In2Si2O7 (space group #227), +2% biaxial strain in the (001) plane | HSE06 | mean atomic volume: 10 Å3/atom [experiment: unstrained In2Si2O7 (C2/m): volume = 11.89 Å³/atom (300 K, diffraction)]
Mg4SnSiO8 (space group #156), +2% uniaxial strain along [1-100], other dimensions held | rigid-ion Morse (force field) | elastic strain energy: 1.293 meV/atom | uniaxial tensile stress (negative in compression): 1.666 GPa
Sr2RuBiO6 (space group #225) | r2SCAN | CBM effective mass: 1.74 m_0
InGa6As7 (space group #160), -1.6% biaxial strain in the (0001) plane | r2SCAN | mean atomic volume: 23 Å3/atom
PbGe3SSe3 (space group Cm) | r2SCAN (remark: doubtful: it relaxed to a cell whose proportions differ from the given one's by over 8%) | B0: 33 GPa
RhCo3Ag (space group R3m) | r2SCAN | net spin moment: 1.3 μ_B/atom
ReNi7 (space group #225) | MS-PBEl | net spin moment: 0.4 μ_B/atom
MnP-type MoAs, -1% biaxial strain in the (001) plane | r2SCAN | a-axis lattice constant: 5.978 Å | b: 3.346 Å | lattice constant c: 6.429 Å | mass per unit volume: 8.825 g/cm3 | average nearest-neighbor distance: 2.531 Å | distance from molybdenum to the closest atom in its first coordination shell: 2.531 Å